{"formula": "SrRh₂GeSi", "sg": "P4/nmm, tetragonal", "xc": "r2SCAN", "mean Sr Bader volume [Å3]": 16.7, "mean Rh Bader volume [Å3]": 20.9, "mean Ge Bader volume [Å3]": 16.9, "mean Si Bader volume [Å3]": 14.8}
{"formula": "BaLa₄Ti₄O₁₅", "sg": "P3c1, trigonal", "xc": "HSE06", "calculated minimum direct energy gap [eV]": 4.57, "calculated electronic band gap E_g with SOC included [eV]": 4.53, "lab value": "BaLa4Ti4O15 (P-3c1): band gap 3.85 eV (powder, diffuse reflectance onset)"}
{"formula": "Y₂NiZn₃", "sg": "Pmm2, orthorhombic", "xc": "r2SCAN", "real part of the dielectric constant at a wavelength of 633 nm": -9.6, "optical dielectric constant (imaginary part, 633 nm)": 11}
{"formula": "Li4Hg", "sg": "I4/m", "xc": "r2SCAN", "DOS at the Fermi level [per eV per atom]": 0.37}
{"formula": "Ag₅PaS₅", "sg": "C2/m, monoclinic", "xc": "r2SCAN", "d_NN(Ag–S) [angstrom]": 2.44, "d_NN(Pa–S) [angstrom]": 2.60}
{"formula": "C₁₄H₁₅NO₄", "sg": "C2/c, monoclinic", "xc": "r²SCAN+rVV10", "electric field gradient V_zz at N [×10²¹ V/m²]": 0.60, "EFG asymmetry parameter η at the N site": 0.83, "absolute value of the nuclear quadrupole coupling constant of nitrogen [MHz]": 0.298, "highest NQR transition frequency for N [MHz]": 0.285}
{"formula": "calcium zirconium oxide (CaZrO₃)", "sg": "Pnma, orthorhombic", "xc": "r2SCAN", "distance to the convex hull [meV atom⁻¹]": 59, "atomization energy per atom [eV per atom]": 6.79, "ρ_calc [g/cm³]": 4.95, "lab value": "density 4.621 g/cm³ (perovskite type, X-ray cell volume)"}
{"formula": "HP2-silicon disulfide", "sg": "P2₁/c, monoclinic", "xc": "r2SCAN", "calculated volume deformation potential of the minimum direct band gap [eV]": 2.72, "modulus of hydrostatic compression [GPa]": 23.3}
{"formula": "TaNb₁₄In", "sg": "P4/mmm, tetragonal", "xc": "r2SCAN", "σ_abs/V for a small spherical nanoparticle in water at λ = 400–700 nm [μm²/μm³]": 14, "σ_abs/V for a small spherical nanoparticle in water at λ = 700–1350 nm [μm²/μm³]": 3.2}
{"formula": "V₅Ga₂C₃", "sg": "R3̄m, rhombohedral", "xc": "r2SCAN", "V 3d electron count per atom (filled states)": 3.9, "barycentre of the filled part of the V 3d band referenced to the Fermi energy [eV]": -2.94, "Ga 4s electron count per atom (filled states)": 1.2, "barycentre of the filled part of the Ga 4s band referenced to the Fermi energy [eV]": -6.68, "Ga 4p electron count per atom (filled states)": 2.3, "barycentre of the filled part of the Ga 4p band referenced to the Fermi energy [eV]": -3.58}
{"formula": "SrZrPt", "sg": "P4/nmm, tetragonal", "xc": "r2SCAN", "electric field gradient V_zz at Sr [×10²¹ V/m²]": -3.10, "EFG asymmetry parameter η at the Sr site": 0.00, "absolute value of the nuclear quadrupole coupling constant of strontium [MHz]": 22.8, "highest NQR transition frequency for Sr [MHz]": 3.81, "electric field gradient V_zz at Zr [×10²¹ V/m²]": 6.68, "EFG asymmetry parameter η at the Zr site": 0.00}
{"formula": "MnNi₂Rh", "sg": "I4̄m2, tetragonal", "xc": "r2SCAN", "E_form [eV per atom]": -0.2}
{"formula": "IrTe2", "sg": "C2", "xc": "r²SCAN+rVV10", "resistivity × MFP, worst axis [×10⁻¹⁶ Ω m²]": 183}
{"formula": "SrP₄", "sg": "P2₁/c, monoclinic", "xc": "r²SCAN+rVV10", "P 3p electron count per atom (filled states)": 3.7, "phosphorus 3p band centre (filled states only, valence band top at zero) [eV]": -3.89}
{"formula": "TiW₃B₄", "sg": "Pmm2, orthorhombic", "xc": "r2SCAN", "E_form [eV per atom]": -0.6}
{"formula": "Ba₅PdAg₂O", "sg": "Cmc2₁, orthorhombic", "xc": "r2SCAN", "DOS at the Fermi level [per eV per atom]": 0.48}
{"formula": "KBeVTe₃", "sg": "P2₁/m, monoclinic", "xc": "r²SCAN+rVV10", "K 3p electron count per atom (filled states)": 6.0, "potassium 3p band centre (filled states only, valence band top at zero) [eV]": -14.58, "V 3d electron count per atom (filled states)": 3.8, "vanadium 3d band centre (filled states only, valence band top at zero) [eV]": -1.48, "Te 5s electron count per atom (filled states)": 1.7, "tellurium 5s band centre (filled states only, valence band top at zero) [eV]": -11.11}
{"formula": "AgMg₂NpO₆", "sg": "R3, rhombohedral", "xc": "r2SCAN", "effective mass of conduction electrons within the a–b plane [m_e]": 27}
{"formula": "C22H13F", "sg": "P21", "xc": "r²SCAN+rVV10", "CBM effective mass [m_e]": 4.30}
{"formula": "Rh₅Ge₂As", "sg": "Pbam, orthorhombic", "xc": "r2SCAN", "Rh 4d electron count per atom (filled states)": 8.4, "barycentre of the filled part of the Rh 4d band referenced to the Fermi energy [eV]": -2.83, "Ge 4s electron count per atom (filled states)": 1.4, "barycentre of the filled part of the Ge 4s band referenced to the Fermi energy [eV]": -9.91, "Ge 4p electron count per atom (filled states)": 2.6, "barycentre of the filled part of the Ge 4p band referenced to the Fermi energy [eV]": -4.60}
{"formula": "YAu2Ga", "sg": "R-3m", "xc": "r2SCAN", "real part of the dielectric constant at a wavelength of 633 nm": -12, "optical dielectric constant (imaginary part, 633 nm)": 8.1}
{"formula": "Ba₂Sr₃In₅Sn", "sg": "P6̄m2, hexagonal", "xc": "r2SCAN", "electric field gradient V_zz at Ba [×10²¹ V/m²]": -0.52, "EFG asymmetry parameter η at the Ba site": 0.00, "absolute value of the nuclear quadrupole coupling constant of barium [MHz]": 2.97, "highest NQR transition frequency for Ba [MHz]": 1.48, "electric field gradient V_zz at Sn [×10²¹ V/m²]": 1.59, "EFG asymmetry parameter η at the Sn site": 0.00}
{"formula": "Sc5Co4Au", "sg": "P4/mmm", "xc": "r2SCAN", "d_NN(Sc–Co) [angstrom]": 2.69, "d_NN(Sc–Au) [angstrom]": 2.93}
{"formula": "LaIr₄Ge₆", "sg": "I4̄2m, tetragonal", "xc": "r2SCAN", "ε″ (interband, 0.5 eV)": 21, "ε″ (interband, 0.75 eV)": 12, "ε″ (interband, 1 eV)": 9.1, "ε″ (interband, 1.25 eV)": 9.8, "ε″ (interband, 1.5 eV)": 9.1, "ε″ (interband, 2 eV)": 11}
{"formula": "CaMg₂Si₂", "sg": "I4/mmm, tetragonal", "xc": "r2SCAN", "mean Ca Bader volume [Å3]": 15.4, "mean Mg Bader volume [Å3]": 6.9, "mean Si Bader volume [Å3]": 38.8}
{"formula": "La₆YS₈", "sg": "Fm3̄m, cubic", "xc": "r²SCAN+rVV10", "reflectivity for light of wavelength 450 nm [%]": 12, "reflectivity for light of wavelength 550 nm [%]": 10, "reflectivity for light of wavelength 633 nm [%]": 13, "reflectivity for light of wavelength 650 nm [%]": 17}
{"formula": "CaPd₂F₁₁", "sg": "I4/mcm, tetragonal", "xc": "r2SCAN", "site-resolved magnetic moment (Pd) [μ_B]": 0.17}
{"formula": "TiMnCu₄Al₂", "sg": "P4/mmm, tetragonal", "xc": "r2SCAN", "remark": "metallic, and in good metals electrons carry most of the heat", "B/G ratio": 2.31, "longitudinal elastic wave velocity (v_l) [km s⁻¹]": 5.80, "speed of sound (transverse waves) [km s⁻¹]": 3.04, "Debye-averaged speed of sound [km s⁻¹]": 3.40, "T_D [K]": 428, "κ_min [W/(m K)]": 1.2}
{"formula": "Sr₃Ag₂In₃", "sg": "Cmcm, orthorhombic", "xc": "r2SCAN", "atomic volume [Å³ per atom]": 30}
{"formula": "Sr₂CuGaO₃S", "sg": "P4/nmm, tetragonal", "xc": "r2SCAN", "absolute value of the nuclear quadrupole coupling constant of gallium [MHz]": 7.30, "highest NQR transition frequency for Ga [MHz]": 3.65, "electric field gradient V_zz at S [×10²¹ V/m²]": 1.86, "EFG asymmetry parameter η at the S site": 0.00, "absolute value of the nuclear quadrupole coupling constant of sulfur [MHz]": 3.11, "highest NQR transition frequency for S [MHz]": 1.56}
{"formula": "Sc₅Sn₃S", "sg": "P6₃/mcm, hexagonal", "xc": "r2SCAN", "electric field gradient V_zz at Sn [×10²¹ V/m²]": 12.5, "EFG asymmetry parameter η at the Sn site": 0.23, "electric field gradient V_zz at S [×10²¹ V/m²]": -2.20, "EFG asymmetry parameter η at the S site": 0.00, "absolute value of the nuclear quadrupole coupling constant of sulfur [MHz]": 3.69, "highest NQR transition frequency for S [MHz]": 1.85}
{"formula": "Cu₂MnHfS₄", "sg": "I4̄2m, tetragonal", "xc": "r²SCAN shifted to the HSE06 gap", "long-wavelength refractive index": 2.62, "high-frequency relative permittivity": 6.84, "refractive index at 589 nm": 2.86, "long-wavelength refractive-index anisotropy": 0.062, "birefringence at a wavelength of 589 nm": 0.087, "direct optical absorption onset E_onset at 1 μm⁻¹ [eV]": 2.82}